Computed values

Co23B6 (Fm-3m), Cu substituting for Co (next to 12 Co), 1 in 23 / DFT (r2SCAN) / electronic density of states near the Fermi level (within about 0.4 eV) 0.858 states/eV per atom / degree of spin polarisation around E_F -59.05 % / total magnetic moment per cell 32.02 μB / largest atomic spin magnetic moment 2.218 μB
Fr2SnI4, thin (100)-oriented layer, ca. 12 Å thick, in the ordered crystal's own setting, outermost I sites occupied by Br / HISS / calculated E_gap 2.33 eV
PtOF2, Cl replacing F (2-fold site) in a sheet, site fraction 1/16 / r2SCAN+D3(BJ)-ATM (remark: doubtful: the cell isn't fully relaxed) / conduction band minimum below the vacuum level 7.77 eV
BaAl2Ga2O7 (No. 176) / hybrid DFT (HSE06) / calculated E_gap 5.79 eV
TaMoAs2 (No. 164) / DFT (r2SCAN) / electronic density of states near the Fermi level (within about 0.4 eV) 0.426 states/eV per atom
SnSi5 (P1), neutral Si vacancy (site 6 of 10), 36-atom cell, Sn-rich / PET-MAD-S 1.6 (machine-learned potential) / defect formation enthalpy ΔH_f 2.07 eV
SrIr2As2(100) surface (No. 139), film thickness 4.0 Å / DFT (r2SCAN) / mean distance to the closest neighbouring atom 2.527 Å / height difference between the highest and lowest nuclei in the film 3.450 Å / min. internuclear distance 2.352 Å
Mg2Cd3STe4(100) surface (No. 44), film thickness 4.5 Å / SevenNet-0 (machine-learned potential) / surface formation energy 0.18 J m-2
K2MnSe2 (No. 72), Cu replacing Mn, site fraction 1/6 / hybrid DFT (HSE06) (remark: not the ground state) / calculated maximum bandgap in the neighbourhood of the Fermi energy 2.033 eV / calculated ε(lowest unoccupied) − ε(highest occupied) 0.520 eV / total magnetic moment per cell 24 μB / largest atomic spin magnetic moment 4.503 μB
CrGaSe3 (No. 36), isolated sheet, layer count 2 / rVV10 / largest atomic spin magnetic moment 2.933 μB
TaWN(100) surface (No. 129), film thickness 6.1 Å / HSE12s / electronic density of states near the Fermi level (within about 0.2 eV) 0.558 states/eV per atom
Co2Cu5 (Immm), (100) surface, 6.1 Å film / DFT (r2SCAN) / work function φ 4.36 eV
LiAgGa2Se4 (No. 82), neutral Se antisite on the Ag site, cell size N_atoms = 32 / DFT (LDA) (remark: doubtful) / calculated maximum bandgap in the neighbourhood of the Fermi energy 0.394 eV; vs lab value: undoped Li0.5Ag0.5GaSe2 (alloy, I-42d): band gap = 2.2 eV
AlSiO3(10-10) surface (No. 162), film thickness 16.4 Å / hybrid DFT (HSE06) / mean distance to the closest neighbouring atom 1.699 Å / height difference between the highest and lowest nuclei in the film 14.98 Å / min. internuclear distance 1.643 Å
RbCdGeAs2 (P-1) / DFT (r2SCAN) / V/N 28.1 Å³ per atom; vs lab value: volume = 27.30 Å³/atom (173 K, diffraction)
Ag9Zn2Ga (No. 123) / optB86b-vdW / electronic density of states near the Fermi level (within about 0.4 eV) 0.295 states/eV per atom
HfZrTi2Se8, isolated sheet / hybrid DFT (HSE06) / calculated E_gap 0.62 eV
MgZn3SeTe3 (No. 8), neutral Mg self-interstitial, supercell size: 32 atoms, reference: pure elements / DFT-PBEsol / defect formation enthalpy ΔH_f 0.36 eV
trirutile-type NiSb2O6 / DFT (r2SCAN) / V/N 11.1 Å³ per atom
MoO2, thin (110)-oriented layer, about 10 Å thick, with selenium in place of the outermost oxygen / hybrid DFT (HSE06) / calculated E_gap 0.00 eV
La2Ni3Zn5 (No. 115) / DFT (LDA) / electronic density of states near the Fermi level (within about 0.4 eV) 0.673 states/eV per atom
TiIrSi (No. 62), W replacing Ti, site fraction 1/8 / DFT (r2SCAN) / a 6.257 Å / b 3.835 Å / unit-cell parameter c 7.200 Å / average distance from the impurity site to the 11 nearest atoms 2.810 Å / relative change in mean atomic volume -0.407 %
α-B (R-3m) / DFT-PBEsol / V/N 7.1 Å³ per atom; vs lab value: volume = 7.32 Å³/atom (diffraction)
Sr2Pt2Pd2P3(100) surface (No. 119), film thickness 4.2 Å / DFT (r2SCAN) / surface formation energy 1.21 J m-2